DFT results

1. FeRhNi2 (P3m1): PW91 net moment 1.15 μB/atom
2. MgCd<sub>4</sub>Se<sub>2</sub>Te<sub>3</sub> (#119): DFT (PBEsol) volume 31.2 Å³/atom
3. RuNiCu<sub>3</sub> (#107), -1.6% (110) biaxial strain: r2SCAN meta-GGA volume 11.6 Å³/atom
4. NbP (#109): r2SCAN meta-GGA lattice constant a 3.336 Å, lattice constant c 11.45 Å, density 6.457 g/cm³, mean distance to the nearest neighbour 2.537 Å, shortest distance from Nb to its first shell of neighbours 2.537 Å, longest distance from Nb to its first shell of neighbours 2.543 Å; vs measured: a = 3.335, c = 11.379 Å (non-centrosymmetric tetragonal, 300 K, powder XRD), density = 6.5 g/cm³ (tetragonal, 298 K)